Calculated properties

1. Zn2Ir4NbHf (P4/mmm): DFT-LDA (remark: doubtful: it includes the strain energy of another functional's geometry) heat of formation -0.6 eV atom⁻¹
2. K4H2O2BrCl (Pm): GGA-PBEsol heat of formation -1.6 eV atom⁻¹
3. WSrBa2O6 (C2/m): HSE heat of formation -2.8 eV atom⁻¹
4. Sn2ZnLaSi (I4mm): DFT-LDA (remark: doubtful: it includes the strain energy of another functional's geometry) heat of formation -0.3 eV atom⁻¹
5. NiAl5 (P4/mmm): DFT-LDA (remark: doubtful: it includes the strain energy of another functional's geometry) heat of formation -0.2 eV atom⁻¹
6. NiSrBr6 (R-3m): rSCAN (remark: doubtful: it includes the strain energy of another functional's geometry) heat of formation -1.1 eV atom⁻¹
7. Zn3Mg3S2Se4 (Cm): HSE heat of formation -1.2 eV atom⁻¹
8. GaCuPt2 (I4/mmm): GGA-PBEsol heat of formation -0.5 eV atom⁻¹
9. Ti2CuB2 (P4/mbm): rMS-RPBEl heat of formation -0.6 eV atom⁻¹
10. HgMg4S5 (R3m): r²SCAN heat of formation -1.4 eV atom⁻¹
11. Zn2SiO4 (Cmmm): PBEsol+D3(BJ) (remark: doubtful: it includes the strain energy of another functional's geometry) heat of formation -1.9 eV atom⁻¹; vs experiment: Zn2SiO4 (R-3): formation enthalpy -1643 kJ/mol (298 K, Kubaschewski's thermochemical tables)
12. InSn2 (I4/mmm): AM05 (remark: doubtful: it relaxed to a cell whose proportions differ from the given one's by over 8%) heat of formation 0.0 eV atom⁻¹
13. La4Au2Zn3Ag3 (Fmm2): SCAN+rVV10 heat of formation -0.6 eV atom⁻¹
14. Ag2ZnSnS4 (I-42m): MS0 heat of formation -0.4 eV atom⁻¹
15. Ag5F4Br (I4/m): HSE heat of formation -1.0 eV atom⁻¹
16. Zn2Rh3Ta (P4/mmm): DFT-LDA (remark: doubtful: it includes the strain energy of another functional's geometry) heat of formation -0.5 eV atom⁻¹